We ran r²SCAN on orthorhombic RuFe in Cmmm, No. 65 and found that its net moment is 2.01 μB per atom.
When orthorhombic Li₂MnSiO₄ in Fmm2, No. 42 ((100)-plane biaxial strain: -0.5%) is calculated with GGA-PBEsol, the largest spin moment on one atom is 4.335 μB, the energy relative to the unstrained cell is 0.395 meV/atom and the mean in-plane stress, positive in tension is -0.863 GPa.
When K4ZnCSe in R3m (-2% biaxial strain in the (0001) plane) is calculated with GGA-PBE, the volume is 31.1 Å³ per atom.
We ran GGA-PBEsol on SiC in P3m1 (+1.2% biaxial strain in the (10-10) plane) and found that its volume is 10.5 Å³ per atom. Experiment gives unstrained SiC (R3m) a volume of 10.33 Å³/atom (diffraction).
When hexagonal CoAs in P6₃mc, No. 186 is calculated with WC, the net moment is 0.15 μB per atom.
We ran GGA-PBE on tetragonal Ru₂Co₃Ni₃ in P4mm, No. 99 (in the unit cell of Fe₂Co₃Ni₃) and found that its density of states within about 0.2 eV of the Fermi level is 1.501 states/eV per atom, its spin polarisation near the Fermi level is -7.00 % and its largest spin moment on one atom is 1.004 μB.
When trigonal WMo₂S₄Se₂ in P3m1, No. 156 is calculated with GGA-PBE, the hole mass (harmonic mean over directions) is 0.929 m_e.
When alpha-Sn in Fd-3m (+1% biaxial strain in the (001) plane) is calculated with GGA-PBE, the density of states within about 0.2 eV of the Fermi level is 0.093 states/eV per atom, the energy relative to the unstrained cell is 1.042 meV/atom and the mean in-plane stress, positive in tension is 0.512 GPa.